First-principles data

AuIn2Sn2Sb (R-3m); PBEsol; 300 K lattice-scattering resistivity in the basal plane: 18.54 μΩ-cm; c-axis resistivity due to electron-phonon scattering at 300 K: 25.46 μΩ-cm; λep: 1.011; electron MFP at 300 K: 5.359 nm
Ba2 Rh1 (P63mc); HSE06; stiffness matrix element C33: 11.37 GPa; stiffness matrix element C44: 2.55 GPa; Poisson's ratio (Voigt–Reuss–Hill average): 0.301; longitudinal sound speed in the polycrystalline material: 1.969 km/s; speed of sound (shear waves, polycrystal): 1.051 km/s; Debye characteristic temperature from elastic data: 99.09 K
HfCoGe2 (P4/nmm), +4.5% biaxial strain in the (110) plane; PBEsol; volume per atom: 16.4 Å³/atom
La3Zn2Si (P4/mmm); SevenNet-l3i5 (machine-learned potential); volume per atom: 26.2 Å³/atom
Cr1 Nb1 Ta1 (Imma); MACE-MPA-0 (machine-learned potential); formation energy per atom: 0.09 eV per atom
half-Heusler LiInGe (F-43m); r2SCAN; D(E) averaged from about 0.2 eV below to about 0.2 eV above EF: 0.008 states/eV per atom
Au1 Hf1 Ti1 (P-3m1); LDA; D(E) averaged from about 0.2 eV below to about 0.2 eV above EF: 1.073 states/eV per atom
Cd1 Cu1 Ga1 S3 (Cm); HSE06; lowest q = 0 optical phonon frequency ν_opt (minus sign if imaginary): 60.24 cm-1
Cu3 Ge1 Mg2 (R-3m); PET-OMat-S (machine-learned potential); volume per atom: 15.0 Å³/atom
LaCuMnGe2 (I-4m2); r2SCAN; formation energy per atom: -0.61 eV per atom
ordered Sc0.5Ga0.5N (R-3m); LDA; directionally averaged hole effective mass (harmonic mean): 0.635 m_0
CaLu2AlO (P4/mmm); HSE06; formation energy per atom: -1.29 eV per atom
Al5 In2 P3 Sb4 (R3m); HSE06; calculated energy band gap: 0.47 eV
ordered Na0.5Li0.5InO2 (I-4); MACE-MPA-0 (machine-learned potential); volume per atom: 15.0 Å³/atom
LaRhAl4Si2 (P4/mmm); PET-OMat-S (machine-learned potential); stiffness matrix element C44: 62.49 GPa; Poisson's ratio (Voigt–Reuss–Hill average): 0.284; longitudinal sound speed in the polycrystalline material: 5.909 km/s; speed of sound (shear waves, polycrystal): 3.243 km/s; Debye characteristic temperature from elastic data: 407.5 K; vs experiment: Debye temperature 391 K (calorimetric, T^3 term of the heat capacity below 7 K)
As1 Rh1 Se1 (P213), at a pressure of 5 GPa; PBEsol; volume per atom: 16.8 Å³/atom
Cd1 Cs2 P2 Rb2 (R-3m); PBEsol; formation energy per atom: -0.33 eV per atom
K1 Li1 Se1 (P4/nmm); PET-OMAD-S (machine-learned potential); formation energy per atom: -1.22 eV per atom
CrLi8 (I4/mmm); r2SCAN; D_calc: 1.002 g/cm3; mean NN distance: 2.966 Å; a: 9.131 Å; cell parameter along the c axis: 4.276 Å; average distance from the Li site to its 12 nearest neighbors: 3.044 Å
Eu1 Fe1 Ge3 (I4mm); PBEsol+U+SOC; D(E) averaged from about 0.2 eV below to about 0.2 eV above EF: 0.732 states/eV per atom; highest spin magnetic moment among all atomic sites: 6.630 μB; max. abs. orbital moment on a single atom: 0.103 μB
CH2N4 (P1); r²SCAN+D3(BJ); lowest q = 0 optical phonon frequency ν_opt (minus sign if imaginary): 138.1 cm-1
F6 Ta1 Tl1 (R-3); TM; calculated energy band gap: 4.63 eV
beta-GaS (P63/mmc); r²SCAN+D3(BJ); lowest q = 0 optical phonon frequency ν_opt (minus sign if imaginary): 22.02 cm-1
Ba1 Ge2 Si1 Zn4 (P4/mmm); PBEsol; lowest q = 0 optical phonon frequency ν_opt (minus sign if imaginary): 40.72 cm-1; 300 K lattice-scattering resistivity in the basal plane: 29.82 μΩ-cm; c-axis resistivity due to electron-phonon scattering at 300 K: 38.99 μΩ-cm; λep: 0.448; electron MFP at 300 K: 7.570 nm
Al2 As1 B2 P3 (P3m1), under +1.5% shear between [0001] and [11-20]; r2SCAN (remark: without LO-TO splitting); ω_max(Γ): 730 cm-1
LuPO4 (P4/nbm); r²SCAN+D3(BJ); formation energy per atom: -3.16 eV per atom; vs experiment: LuPO4 (I41/amd): formation enthalpy -1956 kJ/mol (powder, 298.15 K, oxide-melt solution calorimetry)
Cu2Sb-type MnAlGe (P4/nmm), (110) plane strained biaxially by -2%; PBEsol; net spin moment: 0.56 μ_B/atom; vs experiment: unstrained MnAlGe (Cu2Sb type, P4/nmm): saturation moment per atom 0.567 μB (spontaneous moment)
Ca1 Ir2 Zr2 (I4/mmm), (001) plane strained biaxially by -1.5%; PET-OMAD-S (machine-learned potential); lowest q = 0 optical phonon frequency ν_opt (minus sign if imaginary): 101.8 cm-1
Cu2 P2 Zr1 (P-3m1); PET-OMAD-S (machine-learned potential); formation energy per atom: -0.73 eV per atom
TaPt3 (Pm-3m); MACE-MPA-0 (machine-learned potential); lowest q = 0 optical phonon frequency ν_opt (minus sign if imaginary): 85.89 cm-1
Pt1 Ta1 (Cmcm); optB88-vdW; D(E) averaged from about 0.2 eV below to about 0.2 eV above EF: 0.927 states/eV per atom; mean Fermi velocity ⟨vF⟩: 3.318 10⁵ m/s
Ba1 P2 Zr1 (R-3m); PET-OMat-S (machine-learned potential); stiffness matrix element C44: 56.82 GPa; Poisson's ratio (Voigt–Reuss–Hill average): 0.248; longitudinal sound speed in the polycrystalline material: 5.205 km/s; speed of sound (shear waves, polycrystal): 3.015 km/s; Debye characteristic temperature from elastic data: 340.2 K